First-principles data

orthorhombic Cu$_{2}$V (space group Immm, No. 71) by DFT (PBEsol) → lattice constant a 2.444 Å, lattice constant b 3.847 Å, lattice constant c 7.536 Å, density 8.344 g/cm³, mean distance to the nearest neighbour 2.444 Å
tetragonal AgLuS$_{2}$ (space group I4$_{1}$md, No. 109), at 1.5 GPa by HSE06 hybrid DFT → lattice constant a 5.325 Å, lattice constant c 11.78 Å, density 6.899 g/cm³, mean distance to the nearest neighbour 2.660 Å, shortest distance from Lu to its first shell of neighbours 2.652 Å, longest distance from Lu to its first shell of neighbours 2.701 Å
orthorhombic Y$_{4}$CaSrO$_{8}$ (space group Amm2, No. 38) by r2SCAN meta-GGA → lattice constant a 11.00 Å, lattice constant b 3.333 Å, lattice constant c 11.07 Å, density 4.999 g/cm³, mean distance to the nearest neighbour 2.266 Å, shortest distance from Ca to its first shell of neighbours 2.309 Å
trigonal Fe$_{2}$Si (space group P$\bar{3}$m1, No. 164), +1% biaxial strain in the (0001) plane by DFT (PBEsol) → lattice constant a 3.923 Å, lattice constant c 4.749 Å, density 7.332 g/cm³, mean distance to the nearest neighbour 2.366 Å, shortest distance from Fe to its first shell of neighbours 2.361 Å, longest distance from Fe to its first shell of neighbours 2.421 Å; vs experiment: unstrained Fe2Si (P-3m1): a = 3.978, c = 5.069 Å (single crystal, single-crystal X-ray diffraction); unstrained Fe2Si (phase not stated): density = 7 g/cm³
Mg6Cd2Zn4Te3S9 (space group Pm) by DFT (PBEsol) → lattice constant a 7.025 Å, lattice constant b 4.078 Å, lattice constant c 20.25 Å, density 3.755 g/cm³, mean distance to the nearest neighbour 2.449 Å, β of the conventional cell 96.33 °
orthorhombic YLaO$_{3}$ (space group Imma, No. 74), +2% biaxial strain in the (100) plane by HSE06 hybrid DFT → lattice constant a 5.901 Å, lattice constant b 8.849 Å, lattice constant c 6.025 Å, density 5.824 g/cm³, mean distance to the nearest neighbour 2.282 Å, shortest distance from La to its first shell of neighbours 2.358 Å
tetragonal Mo$_{3}$Nb$_{5}$ (space group P4/mmm, No. 123), -2.4% uniaxial strain along [001] by r2SCAN meta-GGA → lattice constant a 3.252 Å, lattice constant c 12.70 Å, density 9.297 g/cm³, mean distance to the nearest neighbour 2.769 Å, shortest distance from Nb to its first shell of neighbours 2.761 Å, longest distance from Nb to its first shell of neighbours 3.252 Å
wurtzite-derived Mg$_{2}$PN$_{3}$, +0.75% uniaxial strain along [001] by HSE06 hybrid DFT → lattice constant a 9.686 Å, lattice constant b 5.628 Å, lattice constant c 4.728 Å, density 3.134 g/cm³, mean distance to the nearest neighbour 1.774 Å, shortest distance from Mg to its first shell of neighbours 2.068 Å; vs experiment: Mg2PN3 (Cmc21): a = 9.759, b = 5.635, c = 4.743 Å (diffraction, on the paper's own axes)
triclinic C$_{22}$H$_{8}$S$_{6}$ (space group P$\bar{1}$, No. 2), at 1 GPa by r²SCAN+D3(BJ) → lattice constant a 3.766 Å, lattice constant b 13.44 Å, lattice constant c 16.55 Å, density 1.915 g/cm³, mean distance to the nearest neighbour 1.311 Å, shortest distance from H to its first shell of neighbours 1.080 Å; vs experiment: C22H8S6 (P-1): a = 3.894, b = 14.334, c = 16.551 Å (single crystal, 298 K, single-crystal X-ray diffraction, on the paper's own axes)
rhombohedral Sn$_{5}$SiC$_{4}$ (space group R3m, No. 160), at 4 GPa by r²SCAN+rVV10 → lattice constant a 3.080 Å, lattice constant c 59.64 Å, density 6.808 g/cm³, mean distance to the nearest neighbour 2.185 Å, shortest distance from C to its first shell of neighbours 1.499 Å, longest distance from C to its first shell of neighbours 1.864 Å
cubic InAuPdZr (space group F$\bar{4}$3m, No. 216) by r2SCAN meta-GGA → lattice constant a 6.678 Å, density 11.36 g/cm³, mean distance to the nearest neighbour 2.891 Å, shortest distance from Zr to its first shell of neighbours 2.891 Å, longest distance from Zr to its first shell of neighbours 2.891 Å
cubic AlRhRuTi (space group F$\bar{4}$3m, No. 216) by r2SCAN meta-GGA → lattice constant a 6.053 Å, density 8.351 g/cm³, mean distance to the nearest neighbour 2.621 Å
monoclinic MnNaO$_{2}$ (space group P2/c, No. 13) by DFT (PBEsol) → lattice constant a 2.833 Å, lattice constant b 6.293 Å, lattice constant c 5.539 Å, density 4.293 g/cm³, mean distance to the nearest neighbour 2.013 Å, β of the conventional cell 120.5 °; vs experiment: MnNaO2 (β, Pmmn): density = 4.2 g/cm³
C15 Cr$_{2}$Zr, +1.5% biaxial strain in the (111) plane by r2SCAN meta-GGA → lattice constant a 7.123 Å, density 7.182 g/cm³, mean distance to the nearest neighbour 2.629 Å, shortest distance from Zr to its first shell of neighbours 2.906 Å, longest distance from Zr to its first shell of neighbours 3.102 Å, strain normal to the (111) plane -1.768 %; vs experiment: unstrained Cr2Zr (phase not stated): density = 6.8 g/cm³; unstrained Cr2Zr (Fd-3m): a = 7.215 Å (diffraction)
tetragonal Zn$_{2}$Mg$_{2}$RbAs$_{3}$ (space group P$\bar{4}$m2, No. 115) by r2SCAN meta-GGA → lattice constant a 4.279 Å, lattice constant c 10.49 Å, density 4.231 g/cm³, mean distance to the nearest neighbour 2.704 Å
tetragonal Pb$_{4}$MgSSe$_{4}$ (space group I4/m, No. 87) by r2SCAN meta-GGA → lattice constant a 9.468 Å, lattice constant c 6.095 Å, density 7.300 g/cm³, mean distance to the nearest neighbour 2.824 Å